PbZr₂GeS₆Se₂ [#8], at 1.5 GPa / PET-OMat-S+D3(BJ) (machine-learned potential) / average volume per atom: 21.6 Å³/atom
GaHf₄GeC₂ [#187] / PET-OMat-S (machine-learned potential) / average volume per atom: 16.2 Å³/atom
AgV [#129], at 16 GPa / r2SCAN-L / average volume per atom: 14.3 Å³/atom
Tl₄I₃Cl [#8] / rVV10 / average volume per atom: 37.7 Å³/atom
AgKCsAs [#40] / PBEsol+D3(BJ) / average volume per atom: 30.1 Å³/atom
RhAsSe [#29] / r2SCAN / average volume per atom: 17.7 Å³/atom
MoYRa₂O₆ [#225], +1.5% biaxial strain in the (001) plane / GAM / average volume per atom: 16.1 Å³/atom
Al₃CuCo₂Ca₃Sr₃ [#8] / r2SCAN / average volume per atom: 30.3 Å³/atom
IrPt2 [P-3m1] / LDA / average volume per atom: 14.4 Å³/atom
Ge₂MnTe₄ [#12] / PBEsol / average volume per atom: 25.8 Å³/atom
BaCaPt2O6 [Amm2] / MACE-MPA-0 (machine-learned potential) / average volume per atom: 13.1 Å³/atom
NbAs₂ [#12], +1% biaxial strain in the (001) plane / r2SCAN / average volume per atom: 18.5 Å³/atom; vs experiment: unstrained NbAs2 (C2/m): volume 18.01 Å³/atom (295 K, diffraction)
SiC [Imm2] / CHGNet 0.3.0 (machine-learned potential) / average volume per atom: 10.9 Å³/atom; vs experiment: SiC (R3m): volume 10.33 Å³/atom (diffraction)
ThCu₂Sb₂ [#164] / PBEsol / average volume per atom: 22.7 Å³/atom
A15 V₃Ge [#223], -0.5% uniaxial strain along [001] / PET-OMAD-S (machine-learned potential) / average volume per atom: 13.0 Å³/atom; vs experiment: unstrained V3Ge (Pm-3n): volume 13.61 Å³/atom (diffraction)
Ga₂InP₃ [#36] / r2SCAN / average volume per atom: 22.0 Å³/atom